## ordered In0.75Al0.25P in Cm, No. 8
PET-OMat-S (machine-learned potential) results
remark: without LO-TO splitting
highest Γ-point phonon frequency: 383 cm⁻¹

## zirconia in P4_2/nmc, No. 137
DFT-LDA results
remark: without LO-TO splitting
highest Γ-point phonon frequency: 661 cm⁻¹
experiment: highest zone-centre phonon 648 cm⁻¹ (tetragonal, powder, Raman spectroscopy)

## niobium germanide (NbGe) in F-43m, No. 216
CHGNet 0.3.0 (machine-learned potential) results
remark: without LO-TO splitting
highest Γ-point phonon frequency: 211 cm⁻¹

## PtNiCu3 in P3m1
EAM (force field) results
remark: without LO-TO splitting
highest Γ-point phonon frequency: 294 cm⁻¹

## Pb5C4Ge in R3m
PET-MAD-S 1.6 (machine-learned potential) results
remark: without LO-TO splitting
highest Γ-point phonon frequency: 489 cm⁻¹

## ordered Ge0.375Si0.625 in P3m1, No. 156, -0.5% biaxial strain in the (0001) plane
GFN1-xTB (tight binding) results
remark: without LO-TO splitting
highest Γ-point phonon frequency: 445 cm⁻¹

## RuTaO4 in Cmmm
MACE-MPA-0 (machine-learned potential) results
remark: without LO-TO splitting
highest Γ-point phonon frequency: 641 cm⁻¹

## Al4SbAs3 in P-43m, +0.75% biaxial strain in the (001) plane
DFT (PBE) results
remark: without LO-TO splitting
highest Γ-point phonon frequency: 373 cm⁻¹

## VNbS4 in P2/m
PET-OMat-S (machine-learned potential) results
remark: without LO-TO splitting
highest Γ-point phonon frequency: 381 cm⁻¹

## In2CH2 in I-4m2, No. 119, on the lattice of Y2CH2
PET-OMAD-S (machine-learned potential) results
remark: without LO-TO splitting
highest Γ-point phonon frequency: 766 cm⁻¹

## TaAl intermetallic in P4/mmm, No. 123, -1% uniaxial strain along [001]
DFT (PBEsol) results
remark: without LO-TO splitting
highest Γ-point phonon frequency: 311 cm⁻¹

## HgSiNAs in P3m1, No. 156
DFT (PBE) results
remark: without LO-TO splitting
highest Γ-point phonon frequency: 877 cm⁻¹

## GeS, sheet
MACE-MPA-0 (machine-learned potential) results
remark: without LO-TO splitting
highest Γ-point phonon frequency: 303 cm⁻¹

## epsilon-iron monosilicide, +1% biaxial strain in the (111) plane
PET-MAD-S 1.6 (machine-learned potential) results
remark: without LO-TO splitting
highest Γ-point phonon frequency: 463 cm⁻¹
experiment: unstrained FeSi (cubic, P213): highest zone-centre phonon 466 cm⁻¹ (single crystal, 20 K, infrared reflectivity with Kramers-Kronig analysis)

## gallium aluminum nitride (Ga2AlN3) in P3m1, No. 156, +2.4% uniaxial strain along [0001]
DFT (PBEsol) results
remark: without LO-TO splitting
highest Γ-point phonon frequency: 717 cm⁻¹

## AgCu5Sn2 intermetallic in Pm, No. 6
MACE-MPA-0 (machine-learned potential) results
remark: without LO-TO splitting
highest Γ-point phonon frequency: 182 cm⁻¹

## ordered HgSe0.25Te0.75 in P3m1, No. 156, on the lattice of Cd4SeTe3
DFT (PBEsol) results
remark: without LO-TO splitting
highest Γ-point phonon frequency: 164 cm⁻¹

## HfZrS3Se in P3m1, No. 156, -1% uniaxial strain along [0001]
MACE-MPA-0+D3(BJ) (machine-learned potential) results
remark: without LO-TO splitting
highest Γ-point phonon frequency: 324 cm⁻¹

## cesium rubidium zirconium chloride (CsRbZrCl6) in F-43m, No. 216
DFT-LDA results
remark: without LO-TO splitting
highest Γ-point phonon frequency: 334 cm⁻¹

## ordered Hf0.5Zr0.5O2 in I-4m2, No. 119, +4.5% shear strain between [110] and [001]
DFT (PBEsol) results
remark: without LO-TO splitting
highest Γ-point phonon frequency: 628 cm⁻¹

## MoSn2 in P6222, -0.8% biaxial strain in the (0001) plane
DFT (PBEsol) results
remark: without LO-TO splitting
highest Γ-point phonon frequency: 216 cm⁻¹

## h-boron nitride in P6_3/mmc, No. 194
r2SCAN+rVV10 results
remark: without LO-TO splitting
highest Γ-point phonon frequency: 1368 cm⁻¹
experiment: highest zone-centre phonon 1370 cm⁻¹ (hexagonal, Lorentz oscillator parameters from literature infrared data)

## Ga3BP3Sb in P3m1, No. 156
PET-OMat-S (machine-learned potential) results
remark: without LO-TO splitting
highest Γ-point phonon frequency: 571 cm⁻¹

## CoPt intermetallic in Pm-3m, No. 221
MACE-MPA-0 (machine-learned potential) results
remark: without LO-TO splitting
highest Γ-point phonon frequency: 173 cm⁻¹